Computed values

LiNbO₃ (space group Pna2₁, no. 33), +2.4% equibiaxial strain in (001)
functional: MACE-MPA-0+D3(BJ) (machine-learned potential)
volume: 11 Å³/atom
expt.: unstrained LiNbO3 (R3c): volume 10.61 Å³/atom (293 K, diffraction)

fcc Pd
functional: optB88-vdW
volume: 15 Å³/atom
expt.: volume 14.71 Å³/atom (diffraction)

TaMoC₂ (space group R3̄m, no. 166)
functional: RPBE
density of states within about 0.2 eV of the Fermi level: 0.459 states/eV per atom
mean Fermi velocity: 5.492 10⁵ m/s

Ga₃As₂Sb (space group Imm2, no. 44)
functional: PET-OMAD-S (machine-learned potential)
formation energy: -0.2 eV/atom

WSeTe (space group Cm, no. 8)
functional: rVV10
computed band gap: 0.7 eV

ZnTiBr₆ (space group R3̄, no. 148)
functional: PET-MAD-S 1.6 (machine-learned potential)
shear modulus (Hill average): 15.10 GPa
Young's modulus (Hill average): 38.33 GPa
elastic constant C11: 43.91 GPa
elastic constant C12: 13.18 GPa
elastic constant C13: 18.20 GPa
elastic constant C33: 69.97 GPa

Ga₂AlBN₄ (space group Pm, no. 6)
functional: PET-OMat-S+D3(BJ) (machine-learned potential)
lowest optical phonon at the zone centre (negative if imaginary): -112.6 cm⁻¹

Mg₂PbSiP₄ (space group I4̄, no. 82), at 10 gigapascals
functional: HSE06@PBE
computed smallest direct gap: 2.327 eV